| formula | symmetry | case | theory | average volume per atom [Å³ per atom] | experimental value |
|---|---|---|---|---|---|
| cubic lead hafnate | - | - | SevenNet-l3i5 (machine-learned potential) | 14.4 | PbHfO3 (Pbam): volume 14.12 Å³/atom (diffraction) |
| Hf3Au | P4/mmm | - | OFR2 | 20.2 | - |
| BaCa2NP | P4/mmm | under 1.5 GPa pressure | DFT-PBEsol | 23.4 | - |
| PtCo3Al4 | P4/mmm | [110] axis strained uniaxially by +1.5% | DFT-PBEsol | 12.1 | - |